{"formula": "HfSi2O6", "sg": "C222", "case": "[100]–[001] shear strain: +3.6%", "xc": "HSE06@PBE", "computed Eg^dir [eV]": 6.936}
{"formula": "Cd3Zn2O5", "sg": "R-3m", "case": "+1% [0001] uniaxial strain", "observed": "Cd0.6Zn0.4O (alloy, Fm-3m): optical gap = 3.0 eV (film, Transmission and reflection)", "xc": "DFT-PBE", "computed energy band gap [eV]": 0.00}
{"formula": "TlMnF4", "sg": "P-43m", "xc": "revPBE", "remark": "doubtful: it includes the strain energy of another functional's geometry", "formation energy from the elements [eV per atom]": -2.12}
{"formula": "BaSe3", "sg": "P-42_1m", "case": "(001) biaxial strain, ε = +0.75%", "xc": "DFT-r2SCAN", "remark": "without LO-TO splitting", "ω_max(Γ) [cm⁻¹]": 251}
{"formula": "SrMnSi2", "sg": "I4/mmm", "case": "pressure: 2 GPa", "xc": "MACE-MPA-0 (machine-learned potential)", "mean atomic volume [Å^3/atom]": 20.1}
{"formula": "TaRu2Al", "sg": "P4/mmm", "xc": "PET-OMat-S (machine-learned potential)", "formation energy from the elements [eV per atom]": -0.65}
{"formula": "Sn3S2Se4", "sg": "P-3m1", "case": "P-3m1 order with 33% unlike pairs", "xc": "DFT-HSE06", "computed energy band gap [eV]": 1.25}
{"formula": "Ba3ZrSn2O9", "sg": "Cmmm", "xc": "MACE-MPA-0 (machine-learned potential)", "formation energy from the elements [eV per atom]": -2.68}
{"formula": "V2STe2", "sg": "P-6m2", "case": "non-spin-polarized", "xc": "WC", "computed energy band gap [eV]": 0.00}
{"formula": "TiPtPd2Ge2", "sg": "P2/m", "xc": "DFT-PBE", "mean atomic volume [Å^3/atom]": 15.7}
{"formula": "Nb2CSn MAX phase", "sg": "P63/mmc", "observed": "band gap = 0 eV (a metal, no gap)", "xc": "DFT-r2SCAN", "computed energy band gap [eV]": 0.00}
{"formula": "NaLiFe2Bi2", "sg": "P4mm", "xc": "DFT-PBE", "net spin moment [μB per atom]": 0.85}
{"formula": "W4Se7Te", "sg": "Pm", "xc": "PET-OMat-S+D3(BJ) (machine-learned potential)", "mean atomic volume [Å^3/atom]": 20.6}
{"formula": "MoSSe", "case": "isolated sheet, in-plane strain: +2%, biaxial", "xc": "DFT-HSE06", "remark": "doubtful", "ionization energy [eV]": 6.34}
{"formula": "NbAs", "sg": "I4_1md", "xc": "DFT-PBE", "Hill shear modulus [GPa]": 82.29, "Hill-averaged Young's modulus [GPa]": 211.1, "C11 [GPa]": 267.5, "C12 [GPa]": 140.2, "C13 [GPa]": 111.5, "C33 [GPa]": 213.9}
{"formula": "corundum-type In2O3", "sg": "R-3c", "observed": "density = 7.31 g/cm³ (rhombohedral), a = 5.487, c = 14.51 Å (α, corundum)", "xc": "DFT-PBEsol", "density [g/cm³]": 7.253, "average nearest-neighbor distance ⟨dNN⟩ [Å]": 2.129, "lattice parameter a [Å]": 5.507, "lattice parameter c [Å]": 14.52, "⟨d⟩ from the In site to its 6 NNs [Å]": 2.192}
{"formula": "Pb2FeTaO6", "sg": "P4/mmm", "case": "(001) biaxial strain, ε = +1.6%", "observed": "unstrained Pb2FeTaO6 (alloy, R3m): ordered moment = 3.08 μB (for Fe, 10 K, neutron powder diffraction)", "xc": "DFT (LDA)", "remark": "not the ground state", "density of states within about 0.2 eV of the Fermi energy [states/eV per atom]": 0.328, "DOS spin polarization near EF [%]": -53.71, "largest atomic spin magnetic moment [μB]": 2.916}
{"formula": "CuZnO2", "sg": "P-4m2", "xc": "DFT-PBE", "formation energy from the elements [eV per atom]": -0.86}
{"formula": "MgZn2O3", "sg": "Cmc2_1", "case": "-1.6% [010] uniaxial strain", "xc": "DFT-PBE", "lattice parameter a [Å]": 3.319, "b lattice parameter [Å]": 16.77, "lattice parameter c [Å]": 5.288, "density [g/cm³]": 4.584, "average nearest-neighbor distance ⟨dNN⟩ [Å]": 1.989, "shortest Mg–neighbor distance in the first coordination shell [Å]": 1.983}
{"formula": "B2NAs", "sg": "R3m", "xc": "DFT-PBE", "density of states within about 0.2 eV of the Fermi energy [states/eV per atom]": 0.039}
{"formula": "Hg2BiBr", "sg": "R-3m", "xc": "MACE-MPA-0 (machine-learned potential)", "mean atomic volume [Å^3/atom]": 30.8}
{"formula": "Bi2Se2Te", "case": "isolated sheet, in-plane strain: +0.75%, biaxial", "xc": "PET-OMat-S (machine-learned potential)", "elastic strain energy [meV/atom]": 0.718, "mean in-plane stress (σxx + σyy)/2 (negative in compression) [N/m]": 0.460}
{"formula": "GeSi4C5", "sg": "P3m1", "xc": "DFT-r2SCAN", "mean atomic volume [Å^3/atom]": 10.6}
{"formula": "W4S5Se3", "sg": "P3m1", "xc": "GFN1-xTB (tight binding)", "hole conductivity effective mass (directional harmonic mean) [m0]": 0.734}
{"formula": "GaScO3", "sg": "R3m", "xc": "DFT-PBEsol", "remark": "doubtful: the cell is unstable against strain in DFT", "C11 [GPa]": 247.8, "C12 [GPa]": 243.5, "C13 [GPa]": 73.32, "C33 [GPa]": 278.8, "C44 [GPa]": 54.04}
{"formula": "InGaAl2Sb4", "sg": "Cm", "xc": "DFT (LDA)", "me* [m0]": 0.05}
{"formula": "Cu6TaVSe8", "sg": "P-4m2", "case": "(001) biaxial strain, ε = +2%", "xc": "DFT-PBEsol", "me* [m0]": 1.39}
{"formula": "KNaPbN2", "sg": "P-4m2", "case": "+1.5% uniaxial strain along [110], other dimensions held", "xc": "DFT-PBE", "remark": "doubtful", "density of states within about 0.2 eV of the Fermi energy [states/eV per atom]": 0.170}
{"formula": "Ti3Hf2Nb3Si8", "sg": "Pmm2", "xc": "DFT-PBEsol", "density of states within about 0.4 eV of the Fermi energy [states/eV per atom]": 0.575}
{"formula": "ZrTiV4Si12", "sg": "P2", "xc": "MACE-MPA-0 (machine-learned potential)", "compression modulus [GPa]": 180}
{"formula": "HgSnN2", "sg": "R3m", "case": "+1.2% [11-20] uniaxial strain", "xc": "DFT-PBEsol", "mean ε_trans [%]": -0.480}
{"formula": "Ba2ScCoO5", "sg": "Imma", "xc": "PBE+U", "lattice parameter a [Å]": 5.944, "b lattice parameter [Å]": 15.60, "lattice parameter c [Å]": 6.018}